First-principles data

monoclinic tantalum niobium vanadium oxide (Ta2NbVO10) in Pm, +0.75% uniaxial strain along [001] / HSEsol / computed energy band gap: 2.91 eV
orthorhombic potassium lanthanum zirconium oxide (KLaZr2O6) in Pmma / DFT-LDA / computed energy band gap: 3.28 eV
Hg3S2Te in P3m1 / rSCAN / computed energy band gap: 0.00 eV
orthorhombic Sn4Ge2HfSiO16 in Fmmm, +2.4% shear strain between [001] and [010] / DFT (PBE) / computed energy band gap: 1.08 eV
Y2GaAlAs4 in Cm / DFT-LDA / computed energy band gap: 0.34 eV
low cristobalite (SiO2) / r²SCAN+D4 / computed energy band gap: 6.43 eV [experiment: SiO2 (hexagonal, P3121): band gap = 8.9 eV (direct)]
rhombohedral Li2TaSbO6 in R-3 / HSE06@PBE / computed energy band gap: 4.77 eV
orthorhombic SiSe2 in Ibam, +1.5% biaxial strain in the (100) plane, other dimensions held / HSE06@PBE / computed energy band gap: 2.44 eV [experiment: unstrained SiSe2 (phase not stated): band gap = 2.4 eV]
CdPbAsCl in P3m1 / vdW-DF-cx / computed energy band gap: 0.00 eV
orthorhombic Y-Ni-Cu compound YNiCu in Imma / DFT (PBE) / computed energy band gap: 0.00 eV
B2 CsBr, +2.4% biaxial strain in the (110) plane / GW (G0W0 from PBE) / computed energy band gap: 6.77 eV [experiment: unstrained CsBr (Pm-3m): band gap = 7.3 eV]
TiTaGe2 in Cmmm, at 5 GPa / DFT (PBE) / computed energy band gap: 0.00 eV
cubic lanthanum lead tantalum oxide (LaPb2TaO6) in Fm-3m / rSCAN / computed energy band gap: 2.06 eV
monoclinic cobalt hafnium zirconium silicide (Co4HfZrSi4) in C2/m, -1.6% biaxial strain in the (001) plane / DFT (PBE) / computed energy band gap: 0.00 eV
cubic aluminum indium arsenide (Al3InAs4) in P-43m, +1% uniaxial strain along [110], other dimensions held / HSE06@PBE / computed energy band gap: 1.78 eV
MoC in P63/mmc / WC / computed energy band gap: 0.00 eV [experiment: MoC (phase not stated): band gap = 0 eV (a metal, no gap)]
Pd4GeTi in P-6m2, at 6 GPa / DFT (PBE) / computed energy band gap: 0.00 eV
B2 AgZn, -1% uniaxial strain along [111] / DFT (PBEsol) / computed energy band gap: 0.00 eV [experiment: unstrained AgZn (phase not stated): band gap = 0 eV (metallic, no gap)]
rocksalt YN in Fm-3m / HSE06 hybrid DFT / computed energy band gap: 1.13 eV [experiment: band gap = 1.5 eV]
hexagonal Co2PI in P-6m2, at 5 GPa / DFT (PBEsol) / computed energy band gap: 0.00 eV
orthorhombic GaAlAsSb in Pmm2, on the lattice of GaAlPSb / r2SCAN meta-GGA / computed energy band gap: 0.57 eV
rhombohedral magnesium scandium gallium oxide (Mg3ScGaO6) in R3m, +0.75% shear strain between [1-100] and [0001] / DFT (PBE) / computed energy band gap: 2.68 eV
orthorhombic Ta-Zn-Sn compound Ta2ZnSn in Pmmm / RPBE / computed energy band gap: 0.00 eV
trigonal KAgB2H8 in P3m1 / PBE0@PBE / computed energy band gap: 5.35 eV
rhombohedral Mg2TiSiO6 in R3, +3% uniaxial strain along [0001] / DFT (PBEsol) / computed energy band gap: 3.35 eV
monoclinic Li2CO3 in C2/m / DFT (PBEsol) / computed energy band gap: 4.41 eV [experiment: Li2CO3 (C2/c): optical gap = 7.5 eV (roughly, between 7.1 and 7.6 eV by the onset's assumed shape, at 295 K, by reflection electron energy loss spectroscopy)]
rhombohedral copper gold rhenium chloride (CuAuReCl6) in R3 / rSCAN / computed energy band gap: 0.88 eV
orthorhombic indium mercury oxide (InHg3O2) in Pmma / DFT (PBE) / computed energy band gap: 0.00 eV
hexagonal SbNbP2Cl2 in P-6m2, on the lattice of SbVP2Cl2 / DFT (PBE) / computed energy band gap: 0.00 eV
cubic rubidium bromide (RbBr) in Pm-3m / DFT (PBEsol) / computed energy band gap: 4.02 eV [experiment: RbBr (Fm-3m): band gap = 7.7 eV (single crystal)]
Lu2GaAlO6 in Cm / HSEsol / computed energy band gap: 4.96 eV
trigonal W2SeTe3 in P3m1, +2.4% uniaxial strain along [11-20] / PBE0 / computed energy band gap: 1.73 eV